We ran DFT (r2SCAN) on NaTaF6 (Fm-3m) and found that its static dielectric constant is 3.8.

When cesium zirconate (Cs2ZrO3) (No. 63) is calculated with hybrid DFT (HSE06), the net magnetic moment is 0.00 μB per atom.

We ran DFT (r2SCAN) on the yttrium silver sulfide YAgS2 (No. 160) and found that its net magnetic moment is 0.00 μB per atom.

When lithium zinc antimonide (LiZnSb) (No. 216) is calculated with r2SCAN+rVV10, the net magnetic moment is 0.00 μB per atom.

When the potassium zinc antimonide KZnSb (No. 194) is calculated with DD-RSH-CAM with spin-orbit coupling, the calculated excess of the least direct gap over the band gap by DD-RSH-CAM is 0.00 eV.

We ran hybrid DFT (HSE06) on the rubidium thallium oxide RbTlO2 (No. 166) and found that its volume is 16.7 Å³ per atom.

We ran DD-r2SCANH with spin-orbit coupling on wulfenite (PbMoO4) (I41/a) and found that its excess of the least direct gap over the band gap by DD-r2SCANH is 0.14 eV.

We ran hybrid DFT (HSE06) on Cs2InAlF6 (Fm-3m) and found that its calculated least direct gap is 5.74 eV.

When NaSbSe2 (No. 15) is calculated with hybrid DFT (HSE06), the calculated band gap is 0.84 eV. As measured, NaSbSe2 (Fm-3m) has a band gap of 1.3 eV (298 K, approximate).

We ran DFT (r2SCAN) on the cesium lead fluoride Cs2PbF6 (No. 164) and found that its formation energy is -2.66 eV per atom.

When scandium oxybromide (ScOBr) (No. 129) is calculated with r2SCAN+D4, the volume is 18.2 Å³ per atom. As measured, ScOBr (Pmmn) has a volume of 20.36 Å³/atom (293 K, diffraction).

We ran r2SCAN+rVV10 on rock-salt SnSb (Fm-3m) and found that its formation energy is -0.01 eV per atom.